* Co3NiCu3In in P-6m2: LAK (remark: doubtful: it includes the strain energy of another functional's geometry) heat of formation 0.24 eV/atom
* dibarium silicide in Fm-3m, under biaxial strain of +0.75% in the (001) plane: CHGNet 0.3.0+D3(BJ) (machine-learned potential) strain energy Es 0.627 meV/atom, average in-plane stress (σxx + σyy)/2 (tensile > 0) 0.337 GPa
* InAl3As4 in Pm: DFT-PBEsol volume per atom 24.1 Å3/atom
* molybdenum diarsenide in C2/m, C2/m before relaxation: PET-OMat-S (machine-learned potential) volume per atom 17.2 Å3/atom; vs experiment: MoAs2 (C2): volume 16.77 Å³/atom (diffraction)
* ordered Hf0.5Zr0.5S2 in P-3m1, (0001) biaxial strain, ε∥ = +2.4%, ε⊥ = 0: PBE+D3(BJ) hole effective mass (harmonic mean over directions) 0.719 m₀, strain energy Es 12.15 meV/atom, average in-plane stress (σxx + σyy)/2 (tensile > 0) 3.691 GPa
* Hf2TiVN4 in Cmmm, under biaxial strain of -1% in the (001) plane: DFT (LDA) DOS near EF (about ±0.2 eV) 0.469 states/eV per atom, degree of spin polarisation around EF -0.31 %, maximum local spin moment 0.724 μB
* BaSrZr2O6 in Pmm2, under uniaxial strain of +1.5% in the [001] direction: DFT-PBEsol (remark: doubtful) hole effective mass (harmonic mean over directions) 1.512 m₀
* ZrSe2 in Fm-3m: r2SCAN+D3(BJ) mass per unit volume 5.886 g/cm^3, average nearest-neighbor distance ⟨dNN⟩ 2.837 Å, a-axis length 6.551 Å, min. NN distance for Zr 2.837 Å; vs experiment: ZrSe2 (hexagonal, P-3m1): density 5.48 g/cm³
* Al3AsS3 in R3m: DFT-PBEsol mass per unit volume 3.147 g/cm^3, average nearest-neighbor distance ⟨dNN⟩ 2.454 Å, a-axis length 7.655 Å, cell parameter along the c axis 7.861 Å, mean bond length between the Al site and its 3 nearest neighbours 2.503 Å
* Zr3SiO8 in R-3m: DFT-PBEsol mass per unit volume 5.719 g/cm^3, average nearest-neighbor distance ⟨dNN⟩ 1.898 Å, a-axis length 6.907 Å, cell parameter along the c axis 9.060 Å, mean bond length between the Zr site and its 6 nearest neighbours 2.183 Å
* PbZnTe2 in R3m: DFT-PBE mass per unit volume 5.784 g/cm^3, average nearest-neighbor distance ⟨dNN⟩ 2.802 Å, a-axis length 4.443 Å, cell parameter along the c axis 26.59 Å, mean bond length between the Pb site and its 4 nearest neighbours 3.201 Å
* CuPt-ordered Ga2AsSb in R3m, -1.5% uniaxial strain along [0001]: DFT-PBEsol strain energy Es 2.057 meV/atom, axial stress under uniaxial loading (tensile positive) -1.629 GPa